DFT results

Q: What does PBEsol give for Rb2MnF5 [P4/mmm] (keeping the Cs2MnF5 lattice) (remark: doubtful: the gap is so narrow that the bands may be inverted)?
A: The CBM effective mass is 4.29 mₑ.

Q: What does PBEsol give for chalcopyrite CdGeAs2 [I-42d] (-1.5% biaxial strain in the (110) plane)?
A: The volume per atom is 24.5 A^3/atom.

Task: estimate the LDA result for Y2Al3Si2 [C2/m].
Answer: volume per atom 18.1 A^3/atom
Experiment gives it a volume of 19.11 Å³/atom (293 K, diffraction).

Task: estimate the r2SCAN+rVV10 result for Mg7CuO8 [P4/mmm].
Answer: electronic density of states near the Fermi level (within about 0.4 eV) 0.073 states/eV per atom, spin polarisation near the Fermi level -75.49 % and maximum site-projected spin moment 0.641 μB